DFT results

orthorhombic AlIn3Sb4 (Pmm2, orthorhombic), +1.5% (100) biaxial strain, out-of-plane dimension fixed by revTPSS (remark: doubtful: the gap is so narrow that the bands may be crossed or inverted) -> calculated energy band gap 0.1 eV
ScTaP2Cl2 (P-6m2) by rev-vdW-DF2 -> calculated energy band gap 0.0 eV
ZrSnS4, sheet, on the lattice of ZrSnSe4 by PBE -> calculated energy band gap 0.4 eV
CsBa2AsCl2 (P-6m2), +2.25% uniaxial strain along [11-20] by HSE06@PBE -> calculated energy band gap 1.6 eV
trigonal Al2InN3 (P3m1, trigonal), (0001)-plane biaxial strain: -1.5% by PBE0@PBE -> calculated energy band gap 2.9 eV
SrCaS2 (R-3m) by HSE06@PBE -> calculated energy band gap 3.4 eV
In2SeS (R3m), +0.75% uniaxial strain along [0001] by HSE06@PBE -> calculated energy band gap 1.2 eV
monoclinic AlGaIn4P6 (Cm, monoclinic) by HSE06@PBE -> calculated energy band gap 1.8 eV
hexagonal Ge3LaTi (P63/mmc, hexagonal) by PBEsol -> calculated energy band gap 0.0 eV
orthorhombic Co2Fe2NiPt (Amm2, orthorhombic), (001)-plane biaxial strain: +2% by PBE -> calculated energy band gap 0.0 eV
orthorhombic As3B2Ga (Imm2, orthorhombic), (001)-plane biaxial strain: +1% by GW (G₀W₀@PBEsol) -> calculated energy band gap 1.1 eV
MoTe2, sheet, +1.5% biaxial strain in its plane by HSE06 -> calculated energy band gap 1.4 eV
monoclinic Si2Sn (C2/m, monoclinic) by AM05 -> calculated energy band gap 0.0 eV
hexagonal MoN5W4 (P-6m2, hexagonal), uniaxial [0001] strain of +1% by SCAN -> calculated energy band gap 0.0 eV
CdHgZn3S5 (R3m), +1.6% biaxial strain in the (0001) plane by PBEsol -> calculated energy band gap 0.7 eV
monoclinic As3Ga4Sb (Cm, monoclinic), (001)-plane biaxial strain: +1.5% by PBEsol -> calculated energy band gap 0.0 eV; vs measured: GaAs0.75Sb0.25 (alloy, F-43m): band gap 1.08 eV (film, 300 K, photoemission)
L12 Ag3In, at 15 gigapascals by PBE -> calculated energy band gap 0.0 eV
ScGe2SbSe5 (P3m1) by LDA -> calculated energy band gap 0.5 eV
Ba2CaWO6 (Fm-3m), on the lattice of Sr2CaWO6 by LDA -> calculated energy band gap 2.8 eV; vs measured: unstrained Ba2CaWO6 (I4/m): optical gap 3.6 eV (at room temperature, from the onset of optical absorption)
Cd4HgZnSe6 (Cm), at 4 GPa by HSE06@PBE -> calculated energy band gap 1.2 eV
GaSe, sheet, -1% biaxial strain in its plane by HSE06@PBE -> calculated energy band gap 3.2 eV
hexagonal BaNi10Zr (P6/mmm, hexagonal), +2% (0001) biaxial strain, out-of-plane dimension fixed by PBE -> calculated energy band gap 0.0 eV
monoclinic tellurium (C2/m, monoclinic) by PW91 -> calculated energy band gap 0.0 eV; vs measured: Te (P3121): band gap 0.33 eV
Nb2Ta3 (I4/mmm), on the lattice of Nb2W3 by LAK -> calculated energy band gap 0.0 eV
hexagonal Fe2Y (P63/mmc, hexagonal), (0001)-plane biaxial strain: +2.25% by LAK -> calculated energy band gap 0.0 eV
trigonal AsBiClCu (P3m1, trigonal) by HSEsol -> calculated energy band gap 1.3 eV
double perovskite Cs2AgInF6 (Fm-3m) by PW91 -> calculated energy band gap 2.1 eV
trigonal Al3O6Sc (P-3m1, trigonal) by PBEsol -> calculated energy band gap 4.1 eV
triclinic GeN4OSeSi3 (P1, triclinic), (100)-plane biaxial strain: +0.75% by r2SCAN (remark: doubtful: the k-points may have missed a band edge, or a crossing of bands) -> calculated energy band gap 4.2 eV
tetragonal Fe6Pd5Pt (P4/mmm, tetragonal) by LDA -> calculated energy band gap 0.0 eV
WMoS4 (P-6m2), +2% biaxial strain in the (0001) plane, other dimensions held by PBE -> calculated energy band gap 0.6 eV; vs measured: unstrained WMoS4 (alloy, P63/mmc): band gap 1.4 eV (photoluminescence at ambient conditions)
Na2BaMgP2O8 (P-3), -2.25% biaxial strain in the (0001) plane by HSE06@PBE -> calculated energy band gap 7.0 eV